Simulation summary

DFT-PBE predicts that FeNi in P4/nmm (relaxed from P4/nmm) has a lattice constant a of 2.487 Å, a lattice constant c of 7.299 Å, a density of 8.429 g/cm³, a mean distance to the nearest neighbour of 2.487 Å and a shortest distance from Ni to another atom of 2.487 Å. In the lab, FeNi (tetrataenite, P4/mmm) shows a density of 8.275 g/cm³ (calculated from cell).
MACE-MPA-0 (machine-learned potential) predicts that Li2NbAsO6 in R3 has a lowest optical phonon at the zone centre (negative if imaginary) of 128.0 cm⁻¹.
GW (G₀W₀@PBE) predicts that Ge2Se3Sn2Te in Pm (+3.38% shear, axes [010] and [001]) (remark: doubtful: the k-points may have missed a band edge, or a crossing of bands) has a calculated smallest direct gap of 0.971 eV.
rev-vdW-DF2 predicts that SnTe4W in P-6m2 (remark: doubtful: the k-mesh, or the interpolation on it, may be too coarse) has a density of states within about 0.2 eV of the Fermi level of 0.390 states/eV per atom.
DFT-PBE gives NaYbSe2 in R-3m (-2% uniaxial strain along [1-100]) (remark: without LO-TO splitting) a top optical phonon of 185 cm⁻¹. In the lab, unstrained NaYbSe2 (R-3m) shows a highest zone-centre phonon of 172.8 cm⁻¹ (single crystal, 3.3 K, Raman).
DFT-r2SCAN gives tetragonal HfO2 ([100] axis strained uniaxially by -0.8%) an energy relative to the unstrained cell of 0.539 meV/atom and a uniaxial stress, positive in tension of -1.947 GPa.
WC+SOC predicts that CoS3Y in Pm-3m (remark: doubtful) has a largest spin moment on one atom of 0.223 μB.
DFT-r2SCAN predicts that Ge7Si2Sn in R3m has an energy of formation of 0.05 eV per atom.
DFT-r2SCAN predicts that Tl-2201 (Ba2CuO6Tl2) in I4/mmm ([110] axis strained uniaxially by +4.5%) has a density of states within about 0.4 eV of the Fermi level of 0.109 states/eV per atom.
DFT-PBEsol gives S2Sn in Fd-3m a hole mass (harmonic mean over directions) of 0.803 m_e.
DFT-r2SCAN gives ZrNb5N6 in R32 a volume of 10.9 Å³ per atom.
rev-vdW-DF2 gives WSn3STe7 in Pm (on the lattice of WMo3STe7) a density of states within about 0.4 eV of the Fermi level of 0.496 states/eV per atom.
PET-MAD-S 1.6+D3(BJ) (machine-learned potential) gives Ga3As2P in P3m1 (on the lattice of In3As2P) a shear modulus (Hill average) of 33.03 GPa, a Young's modulus (Hill average) of 68.77 GPa, an elastic constant C11 of 70.67 GPa, an elastic constant C12 of 3.53 GPa, an elastic constant C13 of 0.56 GPa and an elastic constant C33 of 74.10 GPa.
revPBE+D3 predicts that Cd13K in Fm-3c has a density of states within about 0.4 eV of the Fermi level of 0.234 states/eV per atom.
DFT-PBE predicts that O6Si2Ti in C2 (ε_biax = +2% in the (100) plane) has a mean electronic relative permittivity of 2.812 and a long-wavelength refractive index (mean over directions) of 1.677.
MACE-MPA-0 (machine-learned potential) gives FeMnNiPt in P4mm (ε_biax = -2.4% in the (110) plane) a volume of 13.0 Å³ per atom.